Simulation summary

Q: What does GW (G0W0@PBEsol) give for rutile-type zirconium dioxide?
A: The calculated smallest direct gap is 5.292 eV.
In the lab, ZrO2 (monoclinic, P21/c) shows a smallest direct gap of 5.3 eV (electron energy loss spectroscopy).

Task: estimate the r2SCAN result for strontium chloride (P6<sub>3</sub>/mmc).
Answer: volume 25.1 Å³ per atom
When SrCl2 (Fm-3m) is measured, the volume is 28.23 Å³/atom (diffraction).

Task: estimate the r2SCAN+D3(BJ) result for germanium monosulfide (Pmma) (remark: doubtful).
Answer: median energy of the optical transitions 4.525 eV

Task: estimate the r2SCAN+D3(BJ) result for C<sub>6</sub>HF<sub>5</sub>O (Cc) (-3% uniaxial deformation along [100], cell otherwise fixed).
Answer: mean distance to the nearest neighbour 1.279 Å, shortest distance from O to its first shell of neighbours 0.968 Å and longest distance from O to its first shell of neighbours 0.976 Å

Q: What does SevenNet-0 (machine-learned potential) give for YCo<sub>5</sub> (P6/mmm) (+1% uniaxial deformation along [11-20])?
A: The volume is 13.9 Å³ per atom.
In experiments on unstrained YCo5 (P6/mmm), the volume is 13.88 Å³/atom (diffraction).

Q: What does BEEF-vdW give for Ca<sub>3</sub>SbBrCl<sub>2</sub> (P4/mmm)?
A: The elastic Debye temperature is 275.2 K.

Q: What does AM05 give for B19 MoRh (Pmma) (-1% biaxial strain in the (100) plane)?
A: The density of states within about 0.2 eV of the Fermi level is 0.764 states/eV per atom and the mean Fermi velocity is 5.239 10⁵ m/s.

Q: What does evGW@r2SCAN give for NaICl<sub>2</sub> (P6<sub>3</sub>/mmc)?
A: The calculated band gap is 5.07 eV.

Task: estimate the PET-OMat-S (machine-learned potential) result for ordered Na<sub>2</sub>CuP<sub>0.5</sub>Sb<sub>0.5</sub> (Amm2).
Answer: shear modulus (Hill average) 15.18 GPa, Young's modulus (Hill average) 38.74 GPa, Poisson's ratio (Hill average) 0.276, longitudinal speed of sound in a polycrystal 3.775 km/s, transverse speed of sound in a polycrystal 2.099 km/s and elastic Debye temperature 246.9 K

Q: What does PET-MAD-S 1.6 (machine-learned potential) give for BaGe<sub>2</sub>Te<sub>3</sub> (P-3m1)?
A: The bulk modulus is 41 GPa.

Task: estimate the rev-vdW-DF2 result for CoTeBr (P3m1) (remark: doubtful).
Answer: hole mass (harmonic mean over directions) 1.392 m_e

Task: estimate the PBEsol result for Mo<sub>3</sub>Hf<sub>2</sub>Ta<sub>3</sub>C<sub>8</sub> (P2/m).
Answer: density 12.23 g/cm³, mean distance to the nearest neighbour 2.201 Å, lattice constant a 5.443 Å, lattice constant b 3.136 Å, lattice constant c 10.37 Å and β of the conventional cell 100.1 °

Task: estimate the r2SCAN+rVV10 result for NiC<sub>2</sub>N<sub>2</sub>SeS (Cm) (ferromagnetic alignment).
Answer: volume 16.4 Å³ per atom

Q: What does HSE06 give for Pb<sub>2</sub>HgS<sub>2</sub>Cl<sub>2</sub> (C2/m) (ε<sub>biax</sub> = +3% in the (001) plane, all other strains zero)?
A: The calculated smallest direct gap is 3.163 eV, the energy relative to the unstrained cell is 8.223 meV/atom and the mean in-plane stress, positive in tension is 1.334 GPa.

Q: What does MS-PBEl give for V2CoGa (Immm)?
A: The calculated band gap is 0.00 eV.

Task: estimate the PBEsol result for Ca<sub>2</sub>In (Pnma).
Answer: volume 30.8 Å³ per atom
Experimentally, it has a volume of 32.53 Å³/atom (diffraction).